First-principles data

Na2FeAuAs2 (P-4m2) was studied in r2SCAN meta-GGA, where its volume per atom equals 20.3 Å3/atom.
K₂MnV₂O₇ (C2/m) was studied in r2SCAN+U, where its volume per atom equals 15.8 Å3/atom.
YUN₃ (Pnma) was studied in GGA-PBE, where its volume per atom equals 14.2 Å3/atom.
P₂O₂F₄ (P1) was studied in r2SCAN+D4, where its volume per atom equals 15.0 Å3/atom.
Within GGA-PBE, Pa₃U (I4/mmm) is found to have a volume per atom of 23.7 Å3/atom.
Tl₂Fe₂O₅ (P4/mmm) was studied in r2SCAN+U, where its volume per atom equals 12.8 Å3/atom.
Mn2GeO4 (Fddd) was studied in r2SCAN+U, where its volume per atom equals 12.0 Å3/atom.
LiNi₂H₃ (P3̄m1) was studied in r2SCAN meta-GGA, where its volume per atom equals 6.5 Å3/atom.
anticotunnite cesium sulfide was studied in GGA-PBE, where its volume per atom equals 42.3 Å3/atom. Measurements on it find a volume of 39.93 Å³/atom (diffraction).
Within r2SCAN+U, Ba₃GaO₃(BO₃) (P2₁) (no spin) is found to have a volume per atom of 16.5 Å3/atom.
Within r2SCAN meta-GGA, K₂Cd(N₃)₄ (C2) is found to have a volume per atom of 16.3 Å3/atom.
Within r2SCAN0, ordered Cs₀.₅K₀.₅CaF₃ (Cmmm) is found to have a volume per atom of 17.7 Å3/atom.